Computed values

Formula  Space group  Case  Theory  Remark  Result  experiment
SnSiO4  Cmmm  -  DFT-PBE  -  bulk modulus B 222 GPa  -
tantalum(III) nitride  P63mc, #186  -  DFT-PBEsol  doubtful  average Fermi velocity 3.138 10⁵ m/s  -
SrMnSbF  P4/nmm, #129  uniaxially strained by +3% along [001], zero transverse strain  DFT-PBEsol  -  mean nearest-neighbour distance 2.588 Å; minimum first-shell distance around Mn 2.671 Å; d_max from Mn to its first coordination shell 2.976 Å  -
W2MoO9  Cmmm, #65  -  vdW-DF-cx  -  polycrystalline shear modulus in the Voigt-Reuss-Hill approximation 112.0 GPa; polycrystalline Young's modulus (Hill) 277.2 GPa  -
ordered Mg0.5Cd0.25Zn0.25O  Pm, #6  -  revPBE+D3(BJ)  doubtful: it includes the strain energy of another functional's geometry  enthalpy of formation -1.9 eV per atom  -
VPtSSe3  P3m1, #156  -  PBE+D3(BJ)  -  magnetization M 0.2 Bohr magnetons per atom  -
rubidium fluorosulfite  P21/m, #11  biaxial ε_∥ = +2%, (001) plane  mBJ  doubtful  electron band mass 2.13 m_e  -
ZrTa2Si6  C222  -2.4% biaxial strain in the (010) plane, other dimensions held  DFT-r2SCAN  doubtful  E(ε) − E(0) 27.76 meV/atom  -
copper cobalt tin sulphide  C2, #5  -  PET-OMat-S (machine-learned potential)  -  V/N 20 Å^3/atom  Cu2CoSnS4 (I-42m): volume = 19.63 Å³/atom (diffraction)
GeSb2S4  -  2D form, +2.4% in-plane uniaxial strain perpendicular to the shortest lattice vector  r2SCAN+rVV10  doubtful: the gap is so narrow that the bands may be crossed or inverted  calculated energy gap 0.1 eV  -
δ′-dititanium nitride  I41/amd, #141  biaxial ε_∥ = -0.8%, (001) plane  DFT-PBEsol  -  strain along the (001) plane normal 0.453 %  -
W3MoS8  P-6m2  -  PBE+D3(BJ)  -  electron band mass 0.56 m_e  -
KBiZr2O6  P4/mmm  -  HSE06@PBE  -  calculated energy gap 3.4 eV  -
boron nitride  P-6m2, #187  -  MS2  -  V/N 6 Å^3/atom  BN (F-43m): volume = 5.91 Å³/atom (diffraction)
diantimony tritelluride  -  2D form, strained +1% along both in-plane axes  PBE+D3(BJ)  -  ionisation energy 5.0 eV  -
Pb4Sn2Ta2O13  Imm2  -  optB88-vdW  -  hole conductivity effective mass (directional harmonic mean) 1.355 m_e  -
ordered Si0.5Ge0.5  P-6m2, #187  +2% uniaxial deformation along [11-20]  DFT-PBE  doubtful: the gap is so narrow that the bands may be crossed or inverted  calculated energy gap 0.1 eV  Si0.5Ge0.5 (alloy, amorphous): optical gap = 1.45 eV (film, hydrogenated a-Si,Ge:H, about 50 at.% Ge, glow discharge, Tauc plot)
SbNbSe4  Cmmm, #65  -  PET-MAD-S 1.6 (machine-learned potential)  without LO-TO splitting  highest-frequency Γ mode without LO–TO splitting 218 cm^-1  -
Ga8P2As3Sb3  P3m1  -  DFT-PBE  -  V/N 25 Å^3/atom  -
CdI2-type stannic selenide  -  biaxial ε_∥ = +1%, (0001) plane  GW (G₀W₀@LDA)  -  calculated smallest direct gap 0.930 eV  unstrained SnSe2 (CdI2 type (C6), P-3m1): smallest direct gap = 1.62 eV (direct transition, optical absorption)
SnSb2Te4  -  2D form, strained +1.5% along both in-plane axes  DFT-PBEsol  -  ionisation energy 5.0 eV  -
HfMo2VO8  P-4m2, #115  -  LAK  doubtful: it includes the strain energy of another functional's geometry  enthalpy of formation -2.6 eV per atom  -
LuYAl2O6  R32, #155  biaxial ε_∥ = -2%, (0001) plane  DFT-PBE  doubtful  hole conductivity effective mass (directional harmonic mean) 0.904 m_e  -
Ge2ZrSiO6  P4/mmm, #123  -  SevenNet-0 (machine-learned potential)  -  enthalpy of formation -1.8 eV per atom  -